DFT results

HSE06 gives Ag7Al (Fm-3m) (remark: without LO-TO splitting) an ω_max(Γ) of 184 cm⁻¹. PBEsol gives WRu2Pt (Amm2) (-3% biaxial strain parallel to (001), zero out-of-plane strain) a N(E) within ~0.2 eV of EF of 0.735 states/eV per atom, an energy relative to the unstrained structure of 65.07 meV per atom and an average in-plane stress (σxx + σyy)/2 (tensile > 0) of -26.06 GPa. r2SCAN gives Zn2GaGe (Pmma) (remark: doubtful: it relaxed to a cell whose proportions differ from the given one's by over 8%) a formation energy of 0.18 eV per atom. HSE06 gives NiSeO3 (Pnma) (biaxially strained by -3% in the (001) plane) (remark: not the ground state) a longest O–X distance (X = first-shell neighbor) of 1.719 Å and a strain perpendicular to the (001) plane of 2.306 %. HSE06 gives Ag2SiS3 (Cc) a theoretical direct gap Eg,dir of 2.575 eV. LDA predicts that Ag2CuAl3 (P4/mmm) has a theoretical energy gap of 0.00 eV. LDA predicts that CoCu3 (Cmmm) has a lowest zone-center optical phonon frequency (negative if imaginary) of 126.6 cm⁻¹. sX-LDA gives C4H4Cl2 (P-1) (at p = 3 GPa) a theoretical energy gap of 2.82 eV. PBEsol gives KLiCd3O4 (Cm) an average electron effective mass of 0.22 m₀. PBEsol gives CsLaTa2O6 (Fm-3m) (remark: without LO-TO splitting) an ω_max(Γ) of 753 cm⁻¹. r2SCAN gives CaIr2Pb7 (I4/mmm) a C33 of 84.26 GPa, a C44 of 11.27 GPa, a Poisson's ratio (Hill) of 0.389, an isotropic aggregate VP of 2.698 km s⁻¹, a transverse elastic wave velocity in the polycrystal of 1.149 km s⁻¹ and a Debye temperature ΘD from the average sound velocity of 130.1 K. r2SCAN predicts that LiLuS2 (R-3m) (biaxially strained by -3% in the (0001) plane) has a volume of 18.5 Å³ per atom. OFR2 gives In3PAs2 (P4/mmm) (remark: doubtful: it includes the strain energy of another functional's geometry) a formation energy of 0.20 eV per atom. PET-MAD-S 1.6 (machine-learned potential) predicts that YAu4Ag2 (I4/mmm) has a bulk elastic modulus of 109 GPa. HSE06 predicts that Zn5Ir6Al (Immm) has a volume of 13.5 Å³ per atom. LDA predicts that C3H12AlN (R3m) (biaxially strained by +3.6% in the (11-20) plane) has an average electron effective mass of 1.76 m₀. r2SCAN predicts that Hg2ZnSTe2 (I-4m2) has a lowest zone-center optical phonon frequency (negative if imaginary) of 23.03 cm⁻¹. r2SCAN+D4 gives AgSb2F12 (P-1) (biaxially strained by +1.6% in the (001) plane) (remark: doubtful: the average over energy may be far from the value at the Fermi level itself, and can even change the other way) a N(E) within ~0.4 eV of EF of 0.208 states/eV per atom. r2SCAN+D3(BJ) gives C10H6S2 (P-1) (at 0.5 GPa) (remark: doubtful) a hole conductivity effective mass (directional harmonic mean) of 2.850 m₀. r2SCAN gives Hf4TiNbN6 (P3m1) (under +5.4% shear between [0001] and [1-100]) a mean NN distance of 2.160 Å, a minimum first-shell coordination distance d_min of Nb of 2.196 Å and a longest Nb–X distance (X = first-shell neighbor) of 2.295 Å. PBEsol+SOC gives Pd2C (I4/mcm) a N(E) within ~0.2 eV of EF of 0.533 states/eV per atom. PBEsol predicts that triple perovskite Ba3NiNb2O9 (-1.5% [11-20] uniaxial strain) has a maximum local spin moment of 1.557 μB, an energy relative to the unstrained structure of 2.211 meV per atom and a uniaxial stress σ (positive in tension) of -3.404 GPa. When unstrained Ba3NiNb2O9 (P-3m1) is measured, the ordered moment is 1.81 μB (for Ni, 2 K, neutron powder diffraction). HSE06 gives Fe3CoPtNi7 (Pmmm) (biaxially strained by -1% in the (001) plane) a theoretical energy gap of 0.00 eV. HISS predicts that ZrCrAs (Pnma) has a volume of 17.2 Å³ per atom. SevenNet-l3i5 (machine-learned potential) gives Ti2Ni7 (C2/m) a Voigt–Reuss–Hill shear modulus of 73.76 GPa, a Hill Young's modulus EH of 196.9 GPa, a Poisson's ratio (Hill) of 0.334, an isotropic aggregate VP of 6.106 km s⁻¹, a transverse elastic wave velocity in the polycrystal of 3.045 km s⁻¹ and a Debye temperature ΘD from the average sound velocity of 447.4 K. PBEsol gives Eu2H3Br (P-3m1) a total magnetic moment per atom of 2.33 μB per atom. HSE06 predicts that RhAl3 (P63/mmc) has a volume of 15.1 Å³ per atom. PET-OMat-S (machine-learned potential) gives SnAs2Se2Te2 (I-4m2) a formation energy of 0.03 eV per atom. optPBE-vdW predicts that A15 Nb3Pt (Pm-3n) has a formation energy of -0.41 eV per atom. LDA gives CaZnO2 (Pmmn) a theoretical energy gap of 2.35 eV. MS1 predicts that Be2Zn5S7 (R3m) has a theoretical direct gap Eg,dir of 3.130 eV. HSE06+D3(BJ) predicts that C16H10HgN4O2 (P-1) has a theoretical direct gap Eg,dir of 2.740 eV and a hole conductivity effective mass (directional harmonic mean) of 1.397 m₀.